{"formula": "Au", "sg": "Im-3m", "xc": "LDA", "mean Fermi speed [10⁵ m/s]": 14.14}
{"formula": "In3La", "sg": "#221", "xc": "r2SCAN", "remark": "doubtful", "mean Fermi speed [10⁵ m/s]": 6.189}
{"formula": "CsCl-type CoFe", "xc": "PBE", "remark": "doubtful", "mean Fermi speed [10⁵ m/s]": 3.431}
{"formula": "FeNi", "sg": "#187", "xc": "PBEsol", "mean Fermi speed [10⁵ m/s]": 3.329, "spin polarisation near the Fermi level [%]": -47.84, "largest on-site spin moment [μ_B]": 2.432, "experiment": "FeNi (alloy, Fm-3m): ordered moment 2.6 μB (for Fe, neutron diffuse scattering)"}
{"formula": "TaAgCo2", "sg": "P4/mmm", "case": "on the lattice of TaRuCo2", "xc": "PBE", "mean Fermi speed [10⁵ m/s]": 2.801, "largest on-site spin moment [μ_B]": 0.000}
{"formula": "SnCa", "sg": "#63", "case": "uniaxial strain ε = -1% along [001]", "xc": "PBE", "remark": "doubtful", "mean Fermi speed [10⁵ m/s]": 3.933}
{"formula": "Al2Mg", "sg": "#164", "case": "keeping the CdAl2 lattice", "xc": "PBE", "mean Fermi speed [10⁵ m/s]": 11.63}
{"formula": "PbGe", "sg": "#186", "case": "keeping the SnGe lattice", "xc": "LDA", "remark": "doubtful", "mean Fermi speed [10⁵ m/s]": 5.036}
{"formula": "NbN", "sg": "#225", "xc": "optB88-vdW", "mean Fermi speed [10⁵ m/s]": 8.405}
{"formula": "GaGe", "sg": "#186", "case": "keeping the SnGe lattice", "xc": "PBEsol", "remark": "doubtful", "mean Fermi speed [10⁵ m/s]": 4.359}
{"formula": "hcp Co", "xc": "r2SCAN", "remark": "doubtful", "mean Fermi speed [10⁵ m/s]": 3.596}
{"formula": "cubic ReO3", "sg": "#221", "case": "uniaxial strain ε = +1% along [001]", "xc": "r2SCAN", "mean Fermi speed [10⁵ m/s]": 8.691, "energy relative to the unstrained structure [meV/atom]": 2.370, "tension-positive uniaxial stress [GPa]": 6.073}
{"formula": "AlInNSb", "sg": "#160", "case": "(0001) biaxial strain, ε = -1%", "xc": "r2SCAN", "remark": "doubtful", "mean Fermi speed [10⁵ m/s]": 4.334}
{"formula": "InBSb2", "sg": "R3m", "case": "at 1.5 GPa", "xc": "optB88-vdW", "remark": "doubtful", "mean Fermi speed [10⁵ m/s]": 4.554}
{"formula": "AuCu3-type Sn3La", "case": "uniaxial strain ε = +0.75% along [001]", "xc": "LDA", "mean Fermi speed [10⁵ m/s]": 6.026, "energy relative to the unstrained structure [meV/atom]": 0.267, "tension-positive uniaxial stress [GPa]": 0.408}
{"formula": "NiCoGeSi", "sg": "#25", "case": "(100) biaxial strain, ε = -3%", "xc": "LAK", "mean Fermi speed [10⁵ m/s]": 3.231}
{"formula": "CaSi2", "sg": "#191", "case": "keeping the BaSi2 lattice", "xc": "PBE", "remark": "doubtful", "mean Fermi speed [10⁵ m/s]": 7.229}
{"formula": "Nb3Ge", "sg": "#221", "xc": "PBEsol", "remark": "doubtful", "mean Fermi speed [10⁵ m/s]": 3.321}
{"formula": "AgCuIn", "sg": "P3m1", "xc": "RPBE", "remark": "doubtful", "mean Fermi speed [10⁵ m/s]": 10.63}
{"formula": "AgNi", "sg": "#166", "case": "+1.5% strain along the [0001] axis, no transverse cell relaxation", "xc": "MS2", "mean Fermi speed [10⁵ m/s]": 3.202}
{"formula": "L21 AlFe2Mn", "xc": "PBEsol", "remark": "not the ground state", "mean Fermi speed [10⁵ m/s]": 1.185, "largest on-site spin moment [μ_B]": 2.191}
{"formula": "WTiC2", "sg": "P-6m2", "xc": "PBE", "mean Fermi speed [10⁵ m/s]": 5.924}
{"formula": "PtAg3", "sg": "#221", "case": "keeping the Ag3In lattice", "xc": "revPBE", "mean Fermi speed [10⁵ m/s]": 8.519}
{"formula": "Ag2AuIr", "sg": "#25", "xc": "optB88-vdW", "remark": "doubtful", "mean Fermi speed [10⁵ m/s]": 4.459}
{"formula": "body-centered cubic Ga", "sg": "#229", "xc": "PBEsol", "remark": "doubtful", "mean Fermi speed [10⁵ m/s]": 16.50}
{"formula": "In3Zr", "sg": "#221", "xc": "PBEsol", "remark": "doubtful", "mean Fermi speed [10⁵ m/s]": 6.049}
{"formula": "Cd", "sg": "Im-3m", "xc": "PBEsol", "remark": "doubtful", "mean Fermi speed [10⁵ m/s]": 14.34, "energy relative to hcp [meV/atom]": 79.93}
{"formula": "AgBiSe2", "sg": "P4/mmm", "xc": "PBE", "remark": "doubtful", "mean Fermi speed [10⁵ m/s]": 3.863}
{"formula": "GeSb", "sg": "#225", "xc": "RPBE+SOC", "mean Fermi speed [10⁵ m/s]": 13.65}
{"formula": "PbCuCoFe", "sg": "#216", "xc": "PBE", "mean Fermi speed [10⁵ m/s]": 4.203, "largest on-site spin moment [μ_B]": 2.841}
{"formula": "ZrCl", "sg": "#166", "xc": "PBE+D3(BJ)", "mean Fermi speed [10⁵ m/s]": 2.331}
{"formula": "SnCuAg2", "sg": "#156", "case": "pressurized to 2.5 GPa", "xc": "r2SCAN", "remark": "doubtful", "mean Fermi speed [10⁵ m/s]": 9.590}